Q: What does PBEsol give for CsRbSiBrI5(010) surface (Imm2) (thickness t = 4.0 Å)?
A: The ionization potential is 5.5 eV.

Q: What does PBEsol give for ordered Na0.75Li0.25GaS2 (P-4)?
A: The mass density is 2.845 g/cc, the mean NN distance is 2.390 angstrom, the lattice constant a is 6.192 angstrom, the c is 9.305 angstrom, the avg. distance from Na to its 4 NNs is 2.725 angstrom and the avg. distance from Li to its 4 NNs is 2.586 angstrom.

Q: What does PBE+D3(BJ) give for the (11-20) surface of CuPt-ordered GaAlAs2 (R3m) (6.1 Å film)?
A: The electron affinity is 4.7 eV.

Task: estimate the HSE06@PBE result for rutile stannic oxide (ε_biaxial = +2%, strain plane (001)).
Answer: theoretical widest DOS gap near the Fermi level EF 2.550 eV and theoretical gap between the highest occupied and lowest unoccupied levels 2.550 eV
In experiments on unstrained SnO2 (rutile, P42/mnm), the band gap is 3.8 eV (powder, UV-vis-NIR diffuse reflectance).

Q: What does PBEsol give for the Fe-Co-Pt-Ni compound Fe2Co2PtNi (P4/mmm) (remark: doubtful: it includes the strain energy of another functional's geometry)?
A: The E_form is 0.0 eV/atom.

Task: estimate the MEAM (force field) result for L10 FeNi(110) surface (thickness t = 8.7 Å).
Answer: surface energy σ 2.1 J/m²

Task: estimate the MACE-MPA-0 (machine-learned potential) result for ordered LaAl0.5Ga0.5O3 (R-3).
Answer: GH 91.67 GPa, VRH Young's modulus 235.1 GPa, maximum phonon frequency at Γ (simulation cell) 687.6 cm-1 and LaGaO3–LaAlO3 mixing energy (R-3c endmembers as reference) 3.048 meV/atom

Task: estimate the PW91 result for C49 titanium disilicide(110) surface (thickness t = 10.3 Å).
Answer: density of states within about 0.2 eV of the Fermi energy 0.463 states/eV per atom